| compound | symmetry | case | theory | average volume per atom [Å³ per atom] | measured |
|---|---|---|---|---|---|
| S4WZn | C2/c, #15 | - | r2SCAN+rVV10 | 21.7 | - |
| AlNi2V | P4/mmm, #123 | - | r²SCAN | 11.7 | - |
| BaGeO6Os | P312, #149 | - | r²SCAN | 14.5 | - |
| MoNbSe8W2 | P3m1, #156 | - | optB86b-vdW | 20.9 | - |
| Al2AsB3P4 | R3m, #160 | biaxially strained by -2% in the (0001) plane | GGA-PBEsol | 14.8 | - |
| LiTaF6 | P42/mcm | - | r²SCAN | 12.0 | - |
| Mo3Nb2Se10 | Cm, #8 | - | r2SCAN+rVV10 | 21.1 | - |
| Ag2BaPd | Cmcm, #63 | - | GGA-PBEsol | 23.8 | - |
| C3Cr2Nb2 | C2/m, #12 | - | GGA-PBEsol | 10.7 | - |
| LaHfSbO6 | P312 | - | LAK | 14.6 | - |
| Al2LaPt4 | I4/mmm, #139 | - | MACE-MPA-0 (machine-learned potential) | 17.8 | - |
| cubic antiperovskite Ca3GeO | Pm-3m | - | SCAN | 20.8 | volume = 21.14 Å³/atom (diffraction) |